Computed values

| crystal | symmetry | system | theory | remark | volume [Å³ per atom] | observed |
|---|---|---|---|---|---|---|
| B2NP | Cm, No. 8 | [010] axis strained uniaxially by +1.5% | PET-OMat-S+D3(BJ) (machine-learned potential) | - | 10 | - |
| tungsten | - | - | PET-MAD-S 1.6 (machine-learned potential) | - | 16 | volume 15.85 Å³/atom (298 K, diffraction) |
| sodium azide | R-3m, No. 166 | P = 7.5 GPa | LDA | - | 11 | - |
| ReSTe | F-43m, No. 216 | - | PBEsol | - | 21 | volume 21.11 Å³/atom (296 K, diffraction) |
| Ti2Ga | P63/mmc, No. 194 | (0001) biaxial strain, ε = -1.5% | LDA | - | 15 | unstrained Ti2Ga (P63/mmc): volume 16.15 Å³/atom (diffraction) |
| VTaC2 | P-6m2 | - | PBEsol | - | 12 | - |
| Cs2TeI6 | Fm-3m | +2.4% biaxial strain in the (001) plane | SevenNet-l3i5 (machine-learned potential) | - | 50 | - |
| TaW7 | Im-3m, No. 229 | - | rVV10 | - | 17 | - |
| zinc-blende ZnS | F-43m | - | PBE+SOC | - | 21 | volume 19.78 Å³/atom (diffraction) |
| CuSe2 | Pnnm | - | LDA | - | 18 | volume 19.43 Å³/atom (diffraction) |
| NbCo2Ga | P4/mmm | - | r2SCAN | - | 13 | NbCo2Ga (Fm-3m): volume 13.17 Å³/atom (diffraction) |
| TiTaAl2 | P4/mmm | - | r2SCAN | - | 16 | - |
| cubic aluminium phosphide | - | [001] axis strained uniaxially by -2% | PBE | - | 21 | - |
| AlB2N2P | P3m1, No. 156 | (0001) biaxial strain, ε = -1.5% | PBE | - | 10 | - |
| silver aluminium telluride | I-42d, No. 122 | - | PET-OMAD-S (machine-learned potential) | - | 30 | volume 29.31 Å³/atom (diffraction) |
| WMoCSi | Pmm2 | - | SevenNet-0 (machine-learned potential) | doubtful: it relaxed to a cell whose proportions differ from the given one's by over 8% | 13 | - |